Calculated properties

When BTaO4 (#141) is calculated with PET-OMAD-S (machine-learned potential), the V/N is 8.8 Å³/atom. In experiments on it, the volume is 8.82 Å³/atom (diffraction). When a neutral missing As atom (next to 4 In) in In5GaP4As2 (#1) (relative to the pure elements, supercell of 24 atoms) is calculated with GGA-PBE (remark: doubtful: it includes the strain energy of another functional's geometry), the defect formation energy is 1.97 eV. When FeSi-type chromium monosilicide is calculated with LDA, the heat of formation is -0.33 eV/atom. Experimentally, CrSi (P213) has a formation enthalpy of -15 kcal/mol (298 K). We ran MACE-MPA-0 (machine-learned potential) on the (001) surface of PbI2 (P42/mnm) (9.5 Å film) and found that its surface energy per unit area is 0.11 J m-2. When Se substituting for Sb (site 1 of 5) in In4Al2AsSb5 (P3m1) (1 in 15) is calculated with GGA-PBE, the unit-cell edge length a is 4.545 angstrom, the lattice parameter c is 22.20 angstrom, the doped-site bond distance d_avg, averaged over the 4 nearest neighbours is 2.747 angstrom and the ΔV/V (per-atom volumes) is -0.252 %. When a neutral In vacancy (next to 3 As and 1 P) in In3PAs2 (P3m1) (24-atom cell, from the pure elements) is calculated with WC (remark: doubtful: it includes the strain energy of another functional's geometry), the defect formation energy is 3.59 eV. When BiSbTe3 (R3m) is calculated with PBE+D3(BJ), the heat of formation is -0.18 eV/atom. We ran PBE+D3(BJ) on a freestanding sheet of TiSn2Se6 (#148) (1-layer-thick film) and found that its cleavage energy Ecl is 0.41 J m-2. When YScN2 (P4/nmm) is calculated with GGA-PBE, the V/N is 13.2 Å³/atom. When Al substituting for Au in CoAuCuIn (F-43m) (12.5% Al) is calculated with LDA (remark: doubtful), the total spin magnetic moment of the cell is 0.007 μB, the largest single-site spin moment (m_max) is 0.001 μB and the spin polarisation near the Fermi level is -11.63 %. When Pb incorporated on the Al sublattice (site 3 of 5) in ordered AlP0.4As0.6 (#160) (site fraction 1/15) is calculated with LDA (remark: doubtful: it includes the strain energy of another functional's geometry), the ΔE_sub is 2.29 eV. We ran r2SCANh on Sc2AlN3 (#139) and found that its calculated direct band gap is 1.461 eV. When ordered PtGe0.5Si0.5 (#31) is calculated with r²SCAN, the DOS within ~0.4 eV of EF is 0.251 states/eV per atom. We ran MACE-MPA-0 (machine-learned potential) on ordered InAl0.25Ga0.75O3 (#146) and found that its Debye temperature from elastic constants is 506.3 K. We ran GGA-PBE on In3Ga3As4PSb (Pm) and found that its density is 5.130 g/cc, its mean NN distance is 2.542 angstrom, its unit-cell edge length a is 7.382 angstrom, its lattice parameter b is 4.240 angstrom, its lattice parameter c is 10.40 angstrom and its lattice angle β of the conventional cell is 90.33 deg. We ran SevenNet-0 (machine-learned potential) on PdNiSi2 (#31) (remark: doubtful: it relaxed to a cell whose proportions differ from the given one's by over 8%) and found that its V/N is 13.5 Å³/atom. When the (101) LiCuS surface (#131) (film thickness 12.7 Å) is calculated with r²SCAN, the electron affinity χ is 2.34 eV. When the (100) α-cristobalite-like carbon dioxide surface (film thickness 10.2 Å) is calculated with r²SCAN, the surface energy per unit area is -0.45 J m-2. When the (11-20) surface of GaAl3As3Bi (R3m) (6.2 Å film) is calculated with HSE06, the E_vac − E_VBM is 5.25 eV. We ran GGA-PBEsol on the (001) surface of Pd (Fm-3m) (17.4 Å film) and found that its mean NN distance is 2.728 angstrom, its slab thickness d between the centres of the outermost atoms is 15.43 angstrom and its shortest nearest-neighbor distance is 2.717 angstrom. When BIn3Sb2As2 (Amm2) is calculated with PET-OMAD-S (machine-learned potential), the bulk elastic modulus is 54 GPa. When a neutral S-on-W antisite defect in a sheet of ordered Mo0.5W0.5S2 (36 atoms/cell) is calculated with GGA-PBE, the E_vac − E_VBM is 5.43 eV. When the (001) FeB-type hafnium monosilicide surface (film thickness 7.9 Å) is calculated with GGA-PBE, the surface energy per unit area is 2.30 J m-2. When the (11-20) lithium aluminum disulfide surface (#160) (film thickness 5.7 Å) is calculated with HSE06@PBE, the calculated direct band gap is 3.107 eV. We ran GGA-PBEsol on the (11-20) surface of PdPtTe2 (P-3m1) (8.4 Å film) and found that its DOS within ~0.2 eV of EF is 0.462 states/eV per atom. We ran GGA-PBE on a neutral Ga-on-As antisite defect in InGa5P5As (#156) (48 atoms/cell) and found that its avg. 1NN radial relaxation around the defect (+ outward, − inward) is 0.012 angstrom and its greatest distance moved by any host atom is 0.084 angstrom. We ran PET-OMat-S (machine-learned potential) on Cd9Zn2HgS12 (#8) and found that its V/N is 25.2 Å³/atom. We ran PBE+D3(BJ) on ordered In0.25Al0.75As (#139) and found that its DOS within ~0.4 eV of EF is 0.405 states/eV per atom. When a neutral vanadium-on-Hf antisite defect in Hf2TiVO8 (#10) (24 atoms/cell) is calculated with GGA-PBE, the avg. 1NN radial relaxation around the defect (+ outward, − inward) is -0.093 angstrom and the greatest distance moved by any host atom is 0.200 angstrom. We ran MACE-MPA-0 (machine-learned potential) on a neutral Li vacancy in LiYGa4 (P-6m2) (36-atom cell, from the pure elements) and found that its defect formation energy is 1.14 eV. We ran GGA-PBE on TiMoC (#156) and found that its C44 is 12.99 GPa. We ran LDA on a freestanding sheet of orthorhombic antimony selenide (2-layer) and found that its electron affinity χ is 4.38 eV. As measured, Sb2Se3 (Pnma) has an electron affinity of 4.15 eV.